First-principles data

crystal & symmetry & system & functional & remark & average volume per atom [Å^3/atom] & experiment \\
\hline
LiCuAl2Se2S2 & C2 & - & PET-OMAD-S+D3(BJ) (machine-learned potential) & - & 19.5 & - \\
Ni$_{6}$Co$_{2}$FeMn$_{3}$ & No. 25 & - & r²SCAN & doubtful: the cell isn't fully relaxed & 11.5 & - \\
Sc$_{3}$YO$_{6}$ & No. 148 & - & r²SCAN & - & 13.2 & - \\
CdCa$_{3}$O$_{4}$ & No. 47 & - & PBEsol & - & 13.4 & - \\
Cs4Mg2Cd2Sb3As & Fmm2 & at 1 GPa & PET-OMat-S (machine-learned potential) & - & 34.7 & - \\
NbS & P-6m2 & -0.75% uniaxial strain along [1-100] & HISS & - & 15.1 & unstrained NbS (P-6m2): volume = 15.55 Å³/atom (diffraction) \\
Ir$_{2}$MoTiY & No. 119 & - & PET-OMAD-S (machine-learned potential) & - & 18.9 & - \\
TaP & Fm-3m & - & r²SCAN & - & 16.0 & - \\
In$_{6}$S$_{7}$ & No. 11 & (001) biaxial strain, ε = -1.5% & MACE-MPA-0 (machine-learned potential) & - & 23.8 & unstrained In6S7 (P21/m): volume = 22.86 Å³/atom (diffraction) \\
Ru$_{4}$WTa$_{5}$ & No. 123 & - & HSEsol & - & 15.5 & - \\
PbSi$_{6}$C$_{3}$Ge$_{4}$ & No. 8 & - & PBEsol & - & 16.4 & - \\
BiSr$_{2}$I & No. 123 & - & PBEsol & - & 37.9 & - \\
La$_{2}$S$_{2}$HF & No. 187 & - & HSE06 & - & 18.8 & - \\
Ni$_{2}$ScSb & No. 225 & - & PBEsol & - & 14.7 & - \\
AlMo3 & Fm-3m & - & HSE06 & - & 15.2 & - \\
K2CuCoH6 & P-3m1 & - & HSE06 & - & 12.9 & - \\
C$_{12}$H$_{14}$N$_{2}$O$_{2}$S$_{4}$ & No. 14 & - & rVV10 & - & 10.7 & volume = 11.36 Å³/atom (296 K, diffraction) \\
Ti6ZnSn & P4/mmm & -2% uniaxial strain along [001] & r²SCAN & - & 16.9 & - \\
SnAg$_{2}$S$_{2}$Te & No. 36 & - & MACE-MPA-0 (machine-learned potential) & - & 27.9 & - \\
SnPbMgTe$_{3}$ & No. 156 & - & BEEF-vdW & - & 32.6 & - \\
ordered In$_{0.5}$Ga$_{0.5}$P & No. 156 & (0001) biaxial strain, ε = +3% & GFN1-xTB (tight binding) & - & 25.2 & - \\
MgHgCd$_{2}$Te$_{4}$ & No. 8 & - & PET-OMat-S (machine-learned potential) & - & 36.0 & - \\
ordered Cd$_{0.5}$Hg$_{0.5}$S & No. 33 & - & Stillinger-Weber (force field) & - & 25.0 & - \\
ilmenite TiNiO$_{3}$ & - & [0001] axis strained uniaxially by +2% & HSE06 & - & 10.2 & unstrained TiNiO3 (R-3): volume = 10.11 Å³/atom (diffraction) \\